DFT results

When CS2 (Cmce) is measured, the highest zone-centre phonon is 1530 cm⁻¹ (ATR infrared). We ran rVV10 on carbon disulphide in Pnma (remark: without LO-TO splitting) and found that its top optical phonon is 1499 cm⁻¹.
We ran HSE06 on AgHf2N3 in P-3m1 (on the lattice of NaHf2N3) and found that its mean electron mass is 0.59 electron masses.
When Rb2AgBr7 in I4/mmm is calculated with MS1, the volume is 37.8 Å³ per atom.
We ran SevenNet-l3i5 (machine-learned potential) on Ba2IrCuCd4 in Amm2 and found that its volume is 27.0 Å³ per atom.
When ZrPdHg2 in P4/mmm is calculated with LDA (remark: doubtful), the mean Fermi velocity is 3.861 10⁵ m/s.
As measured, UAs (Fm-3m) has a bulk modulus of 90 GPa. We ran PBEsol on uranium monoarsenide in Fm-3m and found that its bulk modulus is 99 GPa.
We ran SevenNet-l3i5 (machine-learned potential) on Ti2Ir in Fd-3m and found that its bulk modulus is 183 GPa.
We ran r²SCAN on BaSrCrSnO6 in F-43m (-3% biaxial strain in the (001) plane) and found that its volume is 12.3 Å³ per atom.